First-principles data

MgHfAg4 (space group Cmmm), at 6 GPa
functional: r²SCAN+SOC
density of states within about 0.2 eV of the Fermi level: 0.360 states/eV per atom

Li4SrSb2 (space group R-3m)
functional: DFT-PBEsol
static dielectric constant: 16.9

LuCoIrGe2 (space group I-4m2), +1.5% biaxial strain in the (001) plane
functional: DFT-HSE06
remark: without LO-TO splitting
highest zone-center phonon: 306 cm-1

Pd3Mg (space group I4/mmm)
functional: DFT-HSE06
remark: without LO-TO splitting
highest zone-center phonon: 247 cm-1

PtCl3I (space group C2/m), -2.4% biaxial strain in the (001) plane
functional: rVV10
lowest optical phonon at the zone centre (negative if imaginary): 58.54 cm⁻¹

Sc2Au2C (space group R-3m)
functional: vdW-DF2
remark: doubtful: it includes the strain energy of another functional's geometry
formation energy: -0.65 eV/atom

germanium ditelluride (space group P21/c), on the lattice of SiTe2
functional: rVV10
density of states within about 0.4 eV of the Fermi level: 0.371 states/eV per atom

W2TaSi6 (space group Fmmm)
functional: PET-OMAD-S (machine-learned potential)
lowest optical phonon at the zone centre (negative if imaginary): 134.4 cm⁻¹

Pt3PdSi2 (space group Cm)
functional: vdW-DF-cx
volume: 15.5 Å³/atom

Al4SiGe3P4 (space group Cm), -1% biaxial strain in the (001) plane
functional: DFT-r2SCAN
remark: without LO-TO splitting
highest zone-center phonon: 451 cm-1

Mg2SnGeO6 (space group C2/m)
functional: DFT-r2SCAN
volume: 10.0 Å³/atom

BeCa3O4 (space group I-42m)
functional: r²SCAN+D3(BJ)
volume: 12.7 Å³/atom

Sc2ZnGeO6 (space group R-3)
functional: DFT-r2SCAN
formation energy: -2.70 eV/atom

Zr2Ti2CoIrSi4 (space group C222)
functional: DFT-r2SCAN
magnetic moment: 0.21 μB/atom

Li2LaBiSe4 (space group P2/m)
functional: DFT-PBEsol
elastic Debye temperature: 222.2 K

AlB2-type CrB2 (space group P6/mmm)
functional: LAK
volume: 8.1 Å³/atom
experiment: volume = 7.82 Å³/atom (diffraction)

aluminium vanadate (space group Cmcm)
functional: PET-OMAD-S+D3(BJ) (machine-learned potential)
volume: 10.5 Å³/atom

Zr6CO2 (space group P-31m)
functional: DFT-PBEsol
remark: doubtful
resistivity from phonons at 300 K (in the basal plane): 144.1 μΩ cm
resistivity from phonons at 300 K (along c): 115.6 μΩ cm
electron-phonon coupling constant λ: 1.080
electrons' mean free path at 300 K: 1.410 nm

BaZnSi3 (space group I-4m2)
functional: optB86b-vdW
formation energy: -0.22 eV/atom

In2Al3As3Sb2 (space group R3m)
functional: DFT-r2SCAN
volume: 27.5 Å³/atom

ThCr2Si2-type BaRh2As2 (space group I4/mmm)
functional: LDA (VWN)
calculated band gap: 0.00 eV

Al4AuCu (space group I422)
functional: DFT-r2SCAN
lowest optical phonon at the zone centre (negative if imaginary): 86.31 cm⁻¹

Nb3Pd2 (space group I4/mmm), +3% biaxial strain in the (001) plane
functional: AM05
density of states within about 0.2 eV of the Fermi level: 0.908 states/eV per atom

NiCu (space group Amm2)
functional: SevenNet-l3i5 (machine-learned potential)
volume: 11.2 Å³/atom

SrNiCuSi (space group R3m)
functional: SCAN
volume: 18.7 Å³/atom

YPdP (space group F-43m)
functional: DFT-PBEsol
bulk modulus: 114 GPa

NaBiHf2O6 (space group Imm2), -1% uniaxial strain along [001]
functional: DFT-PBEsol
energy relative to the unstrained cell: 0.744 meV/atom
uniaxial stress, positive in tension: -1.825 GPa

La2Ni3Ge (space group P-6m2)
functional: DFT-r2SCAN
density of states within about 0.2 eV of the Fermi level: 0.648 states/eV per atom
Drude plasma energy (mean over directions): 2.957 eV
Drude plasma energy (in the basal plane): 3.260 eV
Drude plasma energy (along c): 2.229 eV
resistivity times mean free path, ρλ (mean over directions): 19.66 10⁻¹⁶ Ω m²
resistivity times mean free path, ρλ (in the basal plane): 16.09 10⁻¹⁶ Ω m²

Al2B3P4Sb (space group R3m)
functional: r²SCAN+SOC
electron effective mass: 0.35 m_e

In5NAs4 (space group Imm2)
functional: r²SCAN+rVV10
formation energy: -0.23 eV/atom

SrLaNi4 (space group F-43m)
functional: DFT-HSE06
density of states within about 0.2 eV of the Fermi level: 0.577 states/eV per atom

Ba2LaSbO6 (space group C2/m)
functional: SG4
remark: doubtful
hole mass (harmonic mean over directions): 9.121 m_e